crystal, space group, case, functional, remark, result, measured
Pb2MnS3, C2/m, +1.6% biaxial strain in the (100) plane, DFT-PBEsol, -, highest spin moment of any atom 4.163 μB; E_strain 3.122 meV atom⁻¹; average of the two in-plane principal stresses (tension taken as positive) 1.405 GPa, -
MnMgSSe, -, sheet, DFT-PBEsol, not the ground state, highest spin moment of any atom 4.086 μB, -
Na2NiCl4, I41/amd, ferromagnetically ordered, DFT-PBEsol, -, highest spin moment of any atom 1.427 μB, -
PaBr4, I41/amd, -, DFT-PBEsol, -, highest spin moment of any atom 0.922 μB, -
alpha-FeSO4, -, -2.4% strain applied along the [100] axis, HSE03, -, highest spin moment of any atom 3.722 μB, "unstrained FeSO4 (CrVO4 type, Cmcm): ordered moment = 4.1 μB (for Fe)"
Sr3MnRuO6, R-3c, -, DFT (r2SCAN), -, highest spin moment of any atom 4.350 μB, -
K2Ni2Ta4O13, C2/m, -, DFT (r2SCAN), -, highest spin moment of any atom 1.690 μB, -
Li5FeF8, Cmmm, -, PBE+U, -, highest spin moment of any atom 4.400 μB, -
MnNbVO6, R3, -, PBE+U, -, highest spin moment of any atom 4.650 μB, -
ZnMn2Te3, P-3m1, -, HSEsol, -, highest spin moment of any atom 4.429 μB, -
BaSrMnSnO6, P3m1, -, DFT-PBE, -, highest spin moment of any atom 2.755 μB, -
Mn2SbO6, P42/mnm, -, DFT (r2SCAN), -, highest spin moment of any atom 3.430 μB, -
Li3MnNi2O6, C2/m, -, DFT (r2SCAN), -, highest spin moment of any atom 2.920 μB, -
Li2CoMn3O8, R3m, -, HSEsol, -, highest spin moment of any atom 2.945 μB, -
Fe2GaO4, Imma, +2.4% biaxial strain in the (001) plane, DFT-PBE, -, highest spin moment of any atom 3.314 μB; E_strain 6.253 meV atom⁻¹; average of the two in-plane principal stresses (tension taken as positive) 3.805 GPa, -
Mn5In3B, P63/mcm, -, DFT-PBE, -, highest spin moment of any atom 3.160 μB, -
corundum V2O3, R-3c, +0.75% biaxial strain in the (0001) plane, DFT-PBEsol, -, highest spin moment of any atom 1.023 μB; E_strain 0.945 meV atom⁻¹; average of the two in-plane principal stresses (tension taken as positive) 2.399 GPa, unstrained V2O3 (R-3c): ordered moment = 1.2 μB (for V)
FeNbO4, Cmmm, -1% biaxial strain in the (001) plane, DFT-PBEsol, not the ground state, highest spin moment of any atom 3.723 μB; E_strain 2.352 meV atom⁻¹; average of the two in-plane principal stresses (tension taken as positive) -3.398 GPa, -
MnHg2O3, Pmmn, -, PBE+U, -, highest spin moment of any atom 4.520 μB, -
RuAg2, Fm-3m, -, DFT-PBE, -, highest spin moment of any atom 1.603 μB, -
Li2IrO3, C2/m, -, DFT-PBEsol, -, highest spin moment of any atom 0.541 μB, "Li2IrO3 (Fddd): ordered moment = 0.47 μB (for Ir, for a moment that rotates on an ellipse, at 5.6 K, by neutron diffraction, on a powder)"
Hf3RuNi2Ge3, Amm2, -, DFT-PBE, -, highest spin moment of any atom 0.000 μB, -
MnTiO3-II, -, -, DFT-PBEsol, -, highest spin moment of any atom 4.068 μB, "ordered moment = 3.9 μB (for Mn, 2 K, neutron diffraction)"
KCr3TaO9, Pmn21, -, PBE+U, -, highest spin moment of any atom 2.420 μB, -